DFT results

With r2SCAN meta-GGA, we obtain for Ho3SiS2 (Immm) (remark: 4f moments left out) a net magnetic moment of 0.00 μB/atom.
With PBE0, of the electrons alone, at long wavelengths, we obtain for Na3Sr2TaO6 (C2/m, monoclinic) a birefringence of 0.127 and a refractive index of 1.763.
Calculations on Mn2Pd4GaSb (R-3m, rhombohedral) with r2SCAN meta-GGA yield a largest atomic moment of 4.13 μB, a magnetisation of 0.83 T, a size of the spin polarisation at Fermi level of 20 % and a lead of parallel spins over the best other order of 35 meV per magnetic atom.
With AMSET without the carriers' screening of phonons (r2SCAN's bands fitted to HSE06's, with spin-orbit coupling), we obtain for ordered CuIn0.5Al0.5Se0.5S1.5 (P1, triclinic) a share of polar phonons in the pure crystal's scattering of holes at 900 K of 95 %, a ratio of the best axis's peak power factor with holes at 900 K by AMSET to the worst axis's at that doping of 1.1, a peak power factor with holes at 900 K by AMSET along the best axis of 21.1 μW/(cm K²), a conductivity with 10¹⁹ holes per cm³ at 900 K by AMSET of 8 S/cm and a mobility with 10¹⁹ holes per cm³ at 900 K by AMSET of 5 cm²/(V s).
Calculations on ordered Cd0.5Zn0.5Se0.5S0.5 (R3m, rhombohedral) with r2SCAN meta-GGA yield a shear modulus of 22 GPa and a Young's modulus of 59 GPa.
Calculations on La2W2O9 (P21/c, monoclinic) with r2SCAN meta-GGA yield a net magnetic moment of 0.00 μB/atom.
Calculations on YCo2Ge2 (I4/mmm) with r2SCAN+rVV10 yield a net magnetic moment of 0.00 μB/atom.
Calculations on ZnTeO4 (0 0 1) (P21/c, monoclinic) with r2SCAN+rVV10 yield a surface energy of 1.24 J/m2.
Calculations on cubic magnesium germanide with r2SCAN meta-GGA yield a lattice thermal conductivity along a at 300 K by the Boltzmann equation in r2SCAN of 10.14 W/(m K), a lattice thermal conductivity along b at 300 K by the Boltzmann equation in r2SCAN of 10.14 W/(m K), a lattice thermal conductivity along c at 300 K by the Boltzmann equation in r2SCAN of 10.14 W/(m K), a free path beyond which half of the heat is carried at 300 K by the Boltzmann equation in r2SCAN of 14.6 nm, a mean lattice thermal conductivity with one isotope of each element at 300 K by the Boltzmann equation in r2SCAN of 10.85 W/(m K) and a share of the heat-carrying phonons' scattering that is by four-phonon collisions at 300 K by the Boltzmann equation in r2SCAN of 8.0 %. In experiments on it, the thermal conductivity is 0.1 W/(cm K) (298 K, modulated Angström method) and the thermal conductivity is 6.28 W/(m K) (300 K, measured total).
Calculations on La4B2N5 (C2/m) with r2SCAN meta-GGA yield a density of 6.53 g/cm³, an energy above competing phases of -1 meV/atom, a cohesive energy of 6.26 eV/atom and a states at Fermi level of 0.11 per eV per atom.
With Boltzmann equation in r2SCAN+rVV10, we obtain for CuIn2AsSe2 (I-4m2) (remark: without scattering by electrons) a ratio of the best direction's lattice thermal conductivity to the worst's at 300 K by the Boltzmann equation in r2SCAN of 1.42, a lattice thermal conductivity in its worst direction at 300 K by the Boltzmann equation in r2SCAN of 5.87 W/(m K) and a mean lattice thermal conductivity in r2SCAN with dispersion forces at 300 K of 7.5 W/(m K).
With r2SCAN meta-GGA, we obtain for Y2MgSi2 (P4/mbm, tetragonal) a volume of 21.8 Å³/atom.
Calculations on Cs2Te (Pnma) with HSE06 hybrid DFT yield a theoretical band gap of 2.71 eV. In experiments on it, the band gap is 3.3 eV.
Calculations on antiperovskite Ca3BiN (Pm-3m, cubic) with r2SCAN meta-GGA yield a volume of 23.3 Å³/atom. In the lab, it shows a volume of 23.36 Å³/atom (diffraction).
Calculations on Ba3CrSe5 (P63/mcm, hexagonal) with r2SCAN meta-GGA yield a least plasma energy over polarisations of 0.04 eV, a ratio of the second-greatest to the greatest of the three principal plasma energies of 0.01, a share of sunlight that a flat surface absorbs of 70 %, a transmittance of daylight through a film 10 nm thick of 73 %, a plasmonic quality −ε1/ε2 at 633 nm of 0.00 and a reflectance at 633 nm of 22 %.
Calculations on Sn2Te3 (R-3m, rhombohedral) with HSE06 hybrid DFT yield a density of 6.41 g/cm³ and an energy above competing phases of 25 meV/atom.
Calculations on Na2BaGeO4 (I-42m, tetragonal) (temperature: 300, mass of: Na, mass: 6.9) with Boltzmann equation in the hybrid HSE06, with Na's mass set to 6.9 yield a share of the lattice thermal conductivity that is tunnelling between modes at 300 K by the Boltzmann equation in HSE06, with one element's mass changed of 12.42 %, a share of the heat-carrying phonons' scattering that is by four-phonon collisions at 300 K by the Boltzmann equation in HSE06, with one element's mass changed of 14.4 %, a free path beyond which half of the heat is carried at 300 K by the Boltzmann equation in HSE06, with one element's mass changed of 4.0 nm, a lattice thermal conductivity along a at 300 K by the Boltzmann equation in HSE06, with one element's mass changed of 2.57 W/(m K), a lattice thermal conductivity along b at 300 K by the Boltzmann equation in HSE06, with one element's mass changed of 2.57 W/(m K) and a lattice thermal conductivity along c at 300 K by the Boltzmann equation in HSE06, with one element's mass changed of 2.17 W/(m K).
With rev-vdW-DF2, we obtain for Rb2OsO2F4 (I4/mmm, tetragonal) a net magnetic moment of 0.00 μB/atom.
With r2SCAN meta-GGA, we obtain for the (001) surface of LiOsGe4 (I4/mcm) a work function of 2.81 eV.
Calculations on K3Tl4Te4 (Immm) with r2SCAN meta-GGA yield a density of 5.76 g/cm³, an energy above competing phases of 26 meV/atom, a cohesive energy of 2.52 eV/atom and a states at Fermi level of 0.20 per eV per atom.
Calculations on Zr3PdC (0 0 1) (Cmcm, orthorhombic) with r2SCAN meta-GGA yield a surface energy of 1.97 J/m2.
With r2SCAN+rVV10, we obtain for chalcopyrite BeSiAs2 (temperature: 900) a lattice thermal conductivity along c at 900 K by the Boltzmann equation in r2SCAN of 30.27 W/(m K).
With r2SCAN meta-GGA, we obtain for ordered ScSe0.8S0.2 (R-3m, rhombohedral) (spin-orbit: if heavy) a logarithmic mean energy of the phonons that couple in r2SCAN, with any correction for spin-orbit coupling of 17.0 meV, a London penetration depth without defects in r2SCAN, with any correction for spin-orbit coupling of 76 nm, a coherence length without defects in r2SCAN, with any correction for spin-orbit coupling of 262 nm, a spread of the superconducting gap over the Fermi surface in r2SCAN, with any correction for spin-orbit coupling of 82 % and a product of λ and the phonons' mean square energy of 193 meV².
With r2SCAN meta-GGA, we obtain for PaHfCo2 (I4/mmm, tetragonal) a ratio of the second-greatest to the greatest of the three principal plasma energies of 1, a share of sunlight that a flat surface absorbs of 40 %, a transmittance of daylight through a film 200 nm thick of 0.00 %, a plasmonic quality −ε1/ε2 at 555 nm of 0.00, a reflectance at 555 nm of 59 % and a contrast of the reflectance between polarisations at 555 nm of 1 points.
Calculations on ZrTaB4 (P6/mmm, hexagonal) with r2SCAN meta-GGA yield a mean ε2 of the transitions between bands from 800 to 2500 nm of 26.4, a mean absorption of a small sphere in water from 700 to 1350 nm of 4.5 μm² per μm³ and a mean absorption of a small sphere in water from 400 to 700 nm of 19.3 μm² per μm³.
Calculations on TlBrF (P4/mbm, tetragonal) (temperature: 900, bands: hse06, carriers: holes, doping: 19) with strained cells' levels (r2SCAN, without spin-orbit coupling) yield a holes' deformation potential of 2.5 eV.
With r2SCAN+rVV10, we obtain for Ti2ReHg (1 1 1) (Fm-3m, cubic) a surface energy of 2.23 J/m2.
Calculations on Sc2Pt4Al3 (1 3 0) (Cmce, orthorhombic) with r2SCAN meta-GGA yield a surface energy of 1.70 J/m2.
With AMSET without the carriers' screening of phonons (r2SCAN's bands fitted to HSE06's, with spin-orbit coupling), we obtain for AgBi2Se3Cl (C2/m, monoclinic) (temperature: 900, bands: hse06, carriers: electrons, doping: 19) a mobility of electrons at 900 K by AMSET of 3 cm²/(V s), a mobility of electrons at 900 K by AMSET along the second-best axis of 1 cm²/(V s), a share of polar phonons in the pure crystal's scattering of electrons at 900 K of 90 %, a rate at which polar phonons scatter electrons in the pure crystal at 900 K of 445.1 per ps, a mobility with 10¹⁹ electrons per cm³ at 900 K by AMSET of 3 cm²/(V s) and a conductivity with 10¹⁹ electrons per cm³ at 900 K by AMSET of 6 S/cm.
Calculations on BaAu2Sn2 (P4/nmm, tetragonal) with a learned potential, harmonic, on a structure that the potential relaxed and DFT didn't yield a lowest optical phonon at Γ (negative if imaginary) by a learned potential of -15 cm⁻¹, a highest phonon at Γ without the LO shift by a learned potential of 162 cm⁻¹, a lowest phonon among the waves that double the cell (negative if imaginary) by a learned potential of -20 cm⁻¹, a most imaginary phonon (negative, or 0 if there is none) by a learned potential of -20 cm⁻¹ and a top of the phonon spectrum by a learned potential of 167 cm⁻¹.
With r2SCAN meta-GGA, we obtain for LuMn6Sn6 (P6/mmm) a net magnetic moment of 0.00 μB/atom.
Calculations on CuMgVO4 (Cmcm, orthorhombic) with r2SCAN+U yield a bulk modulus of 126 GPa.